Calculated properties

β-Y2Si2O7 [C2/m]; revPBE; calculated energy band gap: 5.24 eV
Hf₂SSe₃ [Pm, #6], 2D sheet, 1 layer; r²SCAN+rVV10; ionization energy: 6.03 eV
BN [P-6m2], sheet, 2 layers; rev-vdW-DF2 (remark: doubtful); conduction band minimum below the vacuum level: 1.66 eV [lab value: BN (cubic, F-43m): electron affinity = -0.3 eV]
Ta₄AsP₃ [C2, #5]; PBE; average distance d_avg from As to the 6 nearest atoms: 2.585 Å; average distance d_avg from P to the 6 nearest atoms: 2.555 Å
delta-WN [P-6m2], (11-20) surface, 9.9 Å film; PBEsol; avg. NN distance rNN: 2.134 Å; slab thickness d between the centres of the outermost atoms: 8.376 Å; smallest interatomic separation: 2.086 Å
Sc₃YO₆ [R3, #146], point defect Sn_Sc (site 1 of 3), 1 in 12; LDA (remark: doubtful); net spin magnetisation per cell: 0.480 μ_B; highest spin moment of any atom: 0.280 μ_B
Nb₂CN [Imm2, #44]; r2SCAN; density of states within about 0.4 eV of the Fermi energy: 0.477 states/eV per atom
YSi₂NbO₈ [I4̄, #82], point defect N_O (site 1 of 2), 1 in 16; PBEsol (remark: doubtful); highest spin moment of any atom: 0.488 μ_B
AlAgS₂ [P3m1, #156]; PBEsol; cell parameter a: 3.498 Å; c-axis length: 6.760 Å [lab value: a = 3.5, c = 6.84 Å (diffraction)]
alpha-Nb₂C(100) slab [Pnma, #62], 10.9 Å film; PET-MAD-S 1.6 (machine-learned potential); surface energy σ: 3.21 J m-2
PbSn₂Mg₃S₃Se₃ [Cm, #8]; PBE; V/N: 23.4 A^3/atom
NiPt₂Pd(110) slab [Pmmm, #47], 8.9 Å film; WC (remark: doubtful: it includes the strain energy of another functional's geometry); surface energy σ: 1.84 J m-2
In₆Te₅S, 2D sheet; LDA (remark: doubtful: it includes the strain energy of another functional's geometry); enthalpy of formation: -0.28 eV per atom
Si2C3 [I-4m2], B substituting for C (site 4 of 4), 16.7% B; LDA (remark: doubtful); net spin magnetisation per cell: 0.113 μ_B; highest spin moment of any atom: 0.071 μ_B
SnSb2Te4 [R-3m], sheet, 1 layer; PBE; ionization energy: 4.88 eV
InAl₂YN₄ [Pmmm, #47]; PBEsol; crystal density: 5.768 g cm⁻³; avg. NN distance rNN: 2.222 Å; cell parameter a: 3.181 Å; cell parameter along the b axis: 4.528 Å; c-axis length: 6.270 Å; average distance d_avg from Y to the 6 nearest atoms: 2.263 Å
tetragonal ZrO₂(100) slab, 3.6 Å film; r2SCAN; surface energy σ: 1.04 J m-2 [lab value: ZrO2 (tetragonal, P42/nmc): mean surface energy = 0.9 J/m² (powder, nanostructure, surface enthalpy, nanocrystalline, area from XRD crystallite size, oxide melt solution calorimetry)]
SnSi3 [R3m]; PBE; cell parameter a: 4.073 Å; c-axis length: 20.05 Å; crystal density: 3.511 g cm⁻³; avg. NN distance rNN: 2.432 Å; closest contact distance among atoms other than hydrogen: 2.360 Å
In3P2Sb [P3m1], (11-20) surface, 6.6 Å film; PBE; surface energy σ: 0.45 J m-2
PtNi3, (111) film, about 8 Å thick, with Ge for the outermost Pt; r2SCAN (remark: doubtful); vacuum work function: 5.07 eV
MnSb [P63/mmc], (10-10) surface, 13.8 Å film; PBEsol; density of states within about 0.2 eV of the Fermi energy: 0.644 states/eV per atom; spin polarization near the Fermi level: -1.28 %; highest spin moment of any atom: 3.246 μ_B
NbRuO₄ [Cmmm, #65]; MACE-MPA-0 (machine-learned potential); enthalpy of formation: -1.91 eV per atom
PtPdSe₄O₁₀ [P1̄, #2]; LDA (remark: doubtful); hole effective mass (harmonic mean over directions): 1.647 m0
LaLu5Al2O12 [Cm]; r2SCAN; enthalpy of formation: -3.72 eV per atom
CaKCO₃F [P6̄m2, #187]; SevenNet-0 (machine-learned potential); V/N: 14.9 A^3/atom [lab value: volume = 14.32 Å³/atom (293 K, diffraction)]
Bi₂Sb₂S₃Te₃ [Cm, #8]; r²SCAN+rVV10 (remark: doubtful: it includes the strain energy of another functional's geometry); enthalpy of formation: -0.26 eV per atom
Cd₃ZnSe₂Te₂ [P3m1, #156]; PBE; cell parameter a: 4.447 Å; c-axis length: 14.66 Å
Al2NP [P3m1]; r2SCAN; cell parameter a: 3.463 Å; c-axis length: 5.755 Å; crystal density: 2.749 g cm⁻³; avg. NN distance rNN: 2.022 Å; smallest interatomic separation: 1.893 Å
SrBiS2F [P4/nmm], sheet, 1 layer; rev-vdW-DF2; ionization energy: 5.40 eV
MgF₂ [Imma, #74], point defect Bi_Mg, 1 in 8; PBE; cell parameter a: 3.970 Å; cell parameter along the b axis: 6.772 Å; c-axis length: 8.639 Å; avg. dopant–NN distance (5 neighbors): 2.420 Å; ΔV_atom/V_atom: 3.925 %
Hf₂GeSiO₈ [Imm2, #44]; PBEsol; crystal density: 7.653 g cm⁻³; avg. NN distance rNN: 1.861 Å; cell parameter a: 6.441 Å; cell parameter along the b axis: 6.511 Å; c-axis length: 6.062 Å; average distance d_avg from Hf to the 6 nearest atoms: 2.062 Å
Ge3Si3N8 [P-6], neutral Ge vacancy, 28-atom cell, from the pure elements; PBEsol; energy of formation: 9.47 eV